First-principles data

With r²SCAN, we obtain for tetragonal ThB2C2 (P4/mbm) a bulk modulus B0 of 205 GPa.

Calculations on rhombohedral SnBaTl4Te4 (R-3m) with HSE yield a computed Eg of 1.03 eV.

Calculations on hexagonal CaBa2Li2CsF9 (P63/mmc) with r²SCAN yield a ρ_calc of 4.79 g cm⁻³ and a cohesion energy of 4.88 eV per atom.

With r²SCAN, we obtain for orthorhombic NaSCN (Pnma) a ρ_calc of 1.79 g cm⁻³, a formation energy ΔEcp relative to the most competing phases of 60 meV per atom and a cohesion energy of 4.56 eV per atom. As measured, it has a density of 1.73 g/cm³ (rhombic, 293 K).

With r²SCAN, we obtain for cubic AlScGdLi (F-43m) a computed Eg of 0.00 eV.

With r2SCAN+rVV10, we obtain for monoclinic NiN2H6I2 (C2/m) a volume of 13.9 Å³/atom.

Calculations on Sc(OH)2Br (Pna21) with r2SCAN+rVV10 yield a computed lowest direct bandgap of 4.76 eV.

Calculations on cubic Ga2Ni6B (Fm-3m) with GGA-PBE yield a magnetic moment per atom of 0.00 μ_B/atom.

Calculations on trigonal ThLi2N2 (P-3m1) with HSE06+D3 yield a computed lowest direct bandgap of 3.46 eV, a ρ_calc of 7.39 g cm⁻³ and a formation energy ΔEcp relative to the most competing phases of -91 meV per atom. Experiment gives ThLi2N2 (P-3) a density of 6.98 g/cm³ (X-ray density).

With GGA-PBE, we obtain for K3AuSe2 (R-3c) a volume of 36.1 Å³/atom. In experiments on it, the volume is 34.49 Å³/atom (diffraction).

With r2SCAN+U+rVV10, we obtain for tetragonal FeCa2O3Br (P4/nmm) a volume of 15.4 Å³/atom.

Calculations on tetragonal MnBaO2 (I-42d) with a learned potential, on a structure that the potential relaxed and DFT didn't yield an equilibrium volume V0 from ML force field relaxation only (no DFT relaxation) of 16.53 Å³/atom, a formation energy from a machine-learning potential on its own relaxed structure without DFT relaxation of -2.399 eV per atom and a MLIP energy above competing phases (MLIP-relaxed structure, no DFT relaxation) of 99 meV per atom.